DFT results

According to r²SCAN, tetragonal TiGe2 (titanium digermanide) [I4/mmm, No. 139] has a volume of 16.1 Å³/atom. Experiment gives TiGe2 (Fddd) a volume of 15.97 Å³/atom (diffraction). According to GGA-PBEsol, monoclinic Li2YInSeS3 [Pm, No. 6] has a volume of 19.7 Å³/atom. At the GGA-PBEsol level, tetragonal RuPt [P4/nmm, No. 129] shows a formation energy per atom of -0.04 eV/atom. According to HSE, Zr2AuCu [Cmmm] has a calculated band-gap energy of 0.00 eV. According to GGA-PBEsol, orthorhombic Rb2ZnSe2 [Ibam, No. 72] has a volume of 31.4 Å³/atom. At the rSCAN level, Li2IrIn [F-43m] shows a formation energy per atom of -0.31 eV/atom. According to LDA, antiperovskite Ca3NSb (P = 4.5 GPa) (remark: doubtful: the gap is so narrow that the bands may be crossed or inverted) has a calculated band-gap energy of 0.10 eV. According to r2SCAN-L, tetragonal IrPd3In4 [P4/mmm, No. 123] (remark: doubtful: it includes the strain energy of another functional's geometry) has a formation energy per atom of -0.41 eV/atom. According to HSE12s, orthorhombic ordered BaAu2Al0.5Ga0.5Ge [C222, No. 21] has an electronic density of states near the Fermi level (within about 0.4 eV) of 0.395 states/eV per atom and a ΔE_mix vs. I-4m2 BaAu2GaGe and I-4m2 BaAu2AlGe of -1.114 meV atom⁻¹. At the PET-MAD-S 1.6 (machine-learned potential) level, CuPtAg4 [C2/m] shows a lowest zone-centre optic mode frequency (negative when imaginary) of 73.74 cm⁻¹. At the OFR2 level, monoclinic ordered Ba0.5Sr0.5SnTe2 [P2/m, No. 10] shows a formation energy per atom of -1.03 eV/atom. At the EAM (force field) level, tetragonal PtCuAl2 [I-4m2, No. 119] shows a lowest zone-centre optic mode frequency (negative when imaginary) of 133.5 cm⁻¹.